Simulation summary

Compound  Symmetry  Case  Method  Remark  Result  experiment
Hf2AlTiC4  Pmmm  -0.5% uniaxial strain along [100]  BLYP  -  electronic density of states near the Fermi level (within about 0.2 eV) 0.325 states/eV per atom  -
Ti-Au-In compound Ti2Au3In3  #38  under an applied pressure of 6 GPa  DFT (PBEsol)  -  electronic density of states near the Fermi level (within about 0.2 eV) 0.629 states/eV per atom  -
indium gallium antimonide (In3GaSb4)  #156  +1.5% biaxial strain parallel to (0001)  TPSS  doubtful  electronic density of states near the Fermi level (within about 0.2 eV) 0.033 states/eV per atom  -
Au-Cd-Sn compound Au3CdSn  #156  +3.6% [11-20]/[0001] shear strain  rSCAN  -  electronic density of states near the Fermi level (within about 0.2 eV) 0.271 states/eV per atom  -
Si4GeCSn2  #8  -  TPSS  -  electronic density of states near the Fermi level (within about 0.2 eV) 0.116 states/eV per atom  -
InGaAs2  R-3m  -  DFT (PBE)  -  electronic density of states near the Fermi level (within about 0.2 eV) 0.578 states/eV per atom; mean carrier speed at the Fermi energy 7.522 10⁵ m/s  -
NiAs-type MnSb  -  -2% biaxial strain parallel to (0001)  DFT (PBE)  -  electronic density of states near the Fermi level (within about 0.2 eV) 0.640 states/eV per atom; spin polarization P close to the Fermi level -16.07 %; largest atomic spin magnetic moment 3.132 Bohr magnetons; total energy per atom referenced to zero strain 6.138 meV/atom; mean in-plane stress (negative in compression) -2.354 GPa  unstrained MnSb (P63/mmc): ordered moment = 3.3 μB (powder, for Mn, 293 K, form factor extrapolated to H = 0, neutron diffraction)
cobalt nickel germanide (CoNi2Ge6)  #139  -  DFT-LDA  -  electronic density of states near the Fermi level (within about 0.2 eV) 0.346 states/eV per atom  -
rock-salt ZrC  Fm-3m  -  DFT (PBE)  -  electronic density of states near the Fermi level (within about 0.2 eV) 0.153 states/eV per atom; mean carrier speed at the Fermi energy 5.573 10⁵ m/s; Hill shear modulus 161.8 GPa; Hill-averaged Young's modulus 390.8 GPa; elastic tensor component C11 461.1 GPa; elastic tensor component C12 103.9 GPa  shear modulus = 168 GPa (average shear modulus), Young's modulus = 400 GPa (B1), C11 = 472 GPa (rock salt, single crystal), C12 = 100 GPa (roughly, at room temperature, from phonon dispersion curves)
indium gallium sulfide (InGaS2)  #123  -  r2SCAN meta-GGA  -  electronic density of states near the Fermi level (within about 0.2 eV) 0.338 states/eV per atom; Hill shear modulus 29.03 GPa; Hill-averaged Young's modulus 76.42 GPa; elastic tensor component C11 107.3 GPa; elastic tensor component C12 53.60 GPa; elastic tensor component C13 41.03 GPa  -
fluorite HfH2  Fm-3m  -  DFT (PBE)  -  electronic density of states near the Fermi level (within about 0.2 eV) 0.414 states/eV per atom; mean carrier speed at the Fermi energy 2.792 10⁵ m/s  -
PtCo3Ge2Si2  #6  -  TPSS  -  electronic density of states near the Fermi level (within about 0.2 eV) 0.388 states/eV per atom  -
hafnium titanium vanadium nitride (HfTi2V2N5)  #166  +1.6% [0001] uniaxial strain, lateral dimensions fixed  r2SCAN meta-GGA  -  electronic density of states near the Fermi level (within about 0.2 eV) 0.502 states/eV per atom; total energy per atom referenced to zero strain 3.564 meV/atom; uniaxial stress σ (positive in tension) 7.667 GPa  -
Sr2NbTiO6  P4/mmm  +3% biaxial strain in the (100) plane  DFT-LDA  -  electronic density of states near the Fermi level (within about 0.2 eV) 0.197 states/eV per atom; total energy per atom referenced to zero strain 26.81 meV/atom; mean in-plane stress (negative in compression) 11.34 GPa  -
Ti-Ga-Pb compound Ti6GaPb  #187  under an applied pressure of 4 GPa  DFT-LDA  doubtful  electronic density of states near the Fermi level (within about 0.2 eV) 0.842 states/eV per atom  -
yttrium cadmium germanide (YCd2Ge2)  #164  -  WC  -  electronic density of states near the Fermi level (within about 0.2 eV) 0.362 states/eV per atom  -
umangite (Cu3Se2)  -  -  DFT-LDA  -  electronic density of states near the Fermi level (within about 0.2 eV) 0.827 states/eV per atom  -
SnCd3Se2Te2  #6  -  DFT (PBEsol)  -  electronic density of states near the Fermi level (within about 0.2 eV) 0.265 states/eV per atom  -
Pt-Cd-Zn compound PtCd2Zn  #123  ε_[001] = -1%, uniaxial  optB88-vdW  -  electronic density of states near the Fermi level (within about 0.2 eV) 0.371 states/eV per atom; mean carrier speed at the Fermi energy 9.329 10⁵ m/s; uniaxial stress σ (positive in tension) -1.394 GPa  -
strontium zinc hydride (SrZnH4)  #123  -  DFT (PBE)  -  electronic density of states near the Fermi level (within about 0.2 eV) 0.119 states/eV per atom  -
V2H  C2/m  -  r2SCAN meta-GGA  -  electronic density of states near the Fermi level (within about 0.2 eV) 0.703 states/eV per atom; mean carrier speed at the Fermi energy 3.487 10⁵ m/s  -
In2NAs  R3m  -3% biaxial strain in the (0001) plane  DFT (PBE)  -  electronic density of states near the Fermi level (within about 0.2 eV) 0.219 states/eV per atom; total energy per atom referenced to zero strain 16.48 meV/atom; mean in-plane stress (negative in compression) -4.047 GPa  -
zeta′-Au5Sn  -  -  r2SCAN meta-GGA  -  electronic density of states near the Fermi level (within about 0.2 eV) 0.255 states/eV per atom  -
SnWS2Se2  P3m1  -  DFT-LDA  -  electronic density of states near the Fermi level (within about 0.2 eV) 0.271 states/eV per atom  -
Li2Sn  Fm-3m  -  vdW-DF-C09  -  electronic density of states near the Fermi level (within about 0.2 eV) 0.647 states/eV per atom; mean carrier speed at the Fermi energy 6.549 10⁵ m/s; free-carrier plasma energy averaged over all directions 5.730 eV; orientationally averaged ρλ figure of merit 10.41 10⁻¹⁶ Ω m²  -
hcp Cu  P63/mmc  +2.25% biaxial strain in the (10-10) plane, other dimensions held  DFT-LDA  -  electronic density of states near the Fermi level (within about 0.2 eV) 0.313 states/eV per atom; mean carrier speed at the Fermi energy 10.04 10⁵ m/s; total energy per atom referenced to zero strain 14.53 meV/atom; mean in-plane stress (negative in compression) 8.754 GPa  -
zirconium titanium nitride (ZrTi4N5)  #87  ε_[100] = +2.4%, uniaxial  DFT (PBE)  -  electronic density of states near the Fermi level (within about 0.2 eV) 0.450 states/eV per atom; total energy per atom referenced to zero strain 7.824 meV/atom; uniaxial stress σ (positive in tension) 10.06 GPa  -
tantalum tungsten sulfide (TaWS4)  #187  +1% biaxial strain parallel to (0001)  PBE+D3(BJ)  -  electronic density of states near the Fermi level (within about 0.2 eV) 0.390 states/eV per atom  -
zirconium cobalt hydride (ZrCoH3)  #63  -  rSCAN  -  electronic density of states near the Fermi level (within about 0.2 eV) 0.300 states/eV per atom; spin polarization P close to the Fermi level -51.37 %; largest atomic spin magnetic moment 1.098 Bohr magnetons  -
niobium vanadium nitride (NbVN2)  #156  ε_biax = +1% in the (0001) plane, all other strains zero  AM05  -  electronic density of states near the Fermi level (within about 0.2 eV) 0.402 states/eV per atom  -
rhombohedral V2O3  -  under an applied pressure of 2 GPa  BLYP  doubtful  electronic density of states near the Fermi level (within about 0.2 eV) 0.259 states/eV per atom; spin polarization P close to the Fermi level 30.66 %  -
Ta-Re compound TaRe  #65  -  PBE+SOC  -  electronic density of states near the Fermi level (within about 0.2 eV) 0.497 states/eV per atom; mean carrier speed at the Fermi energy 6.224 10⁵ m/s  -